Computed values

As4La5Sb (No. 139)
functional: DFT-PBEsol
V/N: 29.5 Å³ per atom

cadmium mercury zinc telluride CdHgZn6Te8 (No. 8), uniaxial strain ∥ [010]: -1.5%
functional: PET-OMAD-S (machine-learned potential)
V/N: 29.4 Å³ per atom

intermetallic BaRh3Zn2 (No. 191), biaxial ε∥ = -2.4%, (0001) plane
functional: PET-OMat-S (machine-learned potential)
V/N: 18.1 Å³ per atom

Al2Se5 (C2/m), at 4.5 GPa
functional: r²SCAN+rVV10
V/N: 21.9 Å³ per atom

zirconium tungsten germanide ZrWGe (No. 129)
functional: revTPSS
V/N: 17.4 Å³ per atom

titanium vanadium oxide TiVO4 (No. 119), biaxial ε∥ = +1.5%, (001) plane
functional: PET-OMat-S (machine-learned potential)
V/N: 11.7 Å³ per atom

La2MgO6Si (No. 148)
functional: DFT-PBEsol
V/N: 10.9 Å³ per atom

Al3As2Sb (No. 71)
functional: DFT (LDA)
V/N: 19.7 Å³ per atom

intermetallic Nb5Ag3 (No. 12)
functional: DFT-PBEsol
V/N: 17.3 Å³ per atom

Sb3Sc4Se (No. 25)
functional: mBEEF
V/N: 24.7 Å³ per atom

CdTe (cadmium telluride) (No. 136)
functional: bond-order (force field)
V/N: 36.5 Å³ per atom
expt.: CdTe (F-43m): volume 34.01 Å³/atom (diffraction)

TaW2Ti4Mo2 (C2/m)
functional: MACE-MPA-0 (machine-learned potential)
V/N: 16.4 Å³ per atom

intermetallic Ni8Al (No. 139)
functional: DFT-PBEsol
V/N: 10.6 Å³ per atom

TiIrSi (Pnma), at 10 GPa
functional: DFT-PBEsol
V/N: 13.7 Å³ per atom

Cd4HgSTe4 (No. 8)
functional: Stillinger-Weber (force field)
V/N: 31.9 Å³ per atom

intermetallic PtAlIn (No. 129), uniaxial strain ∥ [100]: +2.25%
functional: hybrid DFT (HSE06)
V/N: 19.5 Å³ per atom